Computed values

NbMoS2Se2 (P3m1, No. 156) was studied in rev-vdW-DF2, where its volume equals 19.9 Å³/atom.
ordered Ge0.5Si0.5O2 (Ima2, No. 46) was studied in rigid-ion Morse (force field), where its volume equals 21.2 Å³/atom.
In the lab, NbRu (P4/mmm) shows a volume of 15.88 Å³/atom (diffraction). Within r2SCAN meta-GGA, the Nb-Ru compound NbRu (Cmmm, No. 65) is found to have a volume of 15.8 Å³/atom.
CuPt-ordered In0.5Ga0.5P (R3m, No. 160) was studied in MACE-MPA-0 (machine-learned potential), where its volume equals 23.9 Å³/atom.
When Cu2ZnSnS4 (I-4) is measured, the volume is 20.02 Å³/atom (293 K, diffraction). Within PET-OMat-S (machine-learned potential), CZTS (I-4, No. 82) is found to have a volume of 20.3 Å³/atom.
Within DFT (PBEsol), ordered In0.25Ga0.25Al0.5N (P3m1, No. 156) is found to have a volume of 11.9 Å³/atom.
In experiments on BeF2 (P6222), the volume is 12.43 Å³/atom (diffraction). rutile-type BeF2 (P42/mnm) was studied in DFT (PBEsol), where its volume equals 7.5 Å³/atom.
Within PET-OMat-S+D3(BJ) (machine-learned potential), indium gallium aluminum antimonide (InGaAlSb3) (Cm, No. 8) is found to have a volume of 30.9 Å³/atom.